BaEuNi4P4 (space group C2/m, no. 12), (100) plane strained biaxially by -1.2% by GGA-PBEsol -> average DOS within approximately ±0.2 eV of the Fermi level 0.885 states/eV per atom, spin polarization near the Fermi level 16.71 %, largest atomic spin magnetic moment 6.490 μ_B, strain-induced change in total energy 1.313 meV per atom, mean in-plane normal stress in the tension-positive convention -0.903 GPa
cubic Cs3AlF6 (space group Fm-3m), -0.5% uniaxial strain along [110] by r²SCAN -> average volume per atom 20 Å3/atom [observed: unstrained Cs3AlF6 (Fm-3m): volume = 20.26 Å³/atom (diffraction)]
IrMn (space group Cmmm, no. 65) by GGA-PBEsol (remark: not the ground state) -> heat of formation 0.1 eV per atom
S2W, two-dimensional crystal by GGA-PBE -> average in-plane Young's modulus Y_2D 138.9 N/m
O8Si3Sn (space group P2/m, no. 10), +0.75% uniaxial deformation along [001] by GGA-PBEsol (remark: without LO-TO splitting) -> highest-frequency Γ mode without LO–TO splitting 914 1/cm
tetragonal InTe (space group I4/mcm, no. 140) by PET-OMat-S (machine-learned potential) -> average volume per atom 34 Å3/atom [observed: InTe (Fm-3m): volume = 29.22 Å³/atom (diffraction)]
ZnIn2Se4 (space group I-4), +1% biaxial strain in the (001) plane by GGA-PBE -> lowest zone-center optical phonon frequency (negative if imaginary) 65.62 1/cm
Al2As2InSb (space group Imm2, no. 44), -3% uniaxial deformation along [001] by HSE -> calculated direct gap E_g,dir 1.177 eV
S5Ta2 (space group Cmmm, no. 65) by SevenNet-l3i5 (machine-learned potential) -> average volume per atom 25 Å3/atom
BGaP2 (space group R3m, no. 160) by revPBE -> CBM effective mass 0.33 m_e
BiInS2Te (space group Imm2, no. 44) by GGA-PBE -> D_calc 4.362 g/cm^3, mean nearest-neighbour distance 2.642 Å, cell parameter a 7.643 Å, unit-cell parameter b 8.055 Å, lattice constant c 12.75 Å, mean distance between the bismuth site and the 4 closest atoms 2.833 Å
BiBr6In, two-dimensional crystal, in-plane ε_xx = ε_yy = +1.2% by PET-MAD-S 1.6+D3(BJ) (machine-learned potential) -> strain-induced change in total energy 1.048 meV per atom, average in-plane stress (tensile positive) 0.259 N/m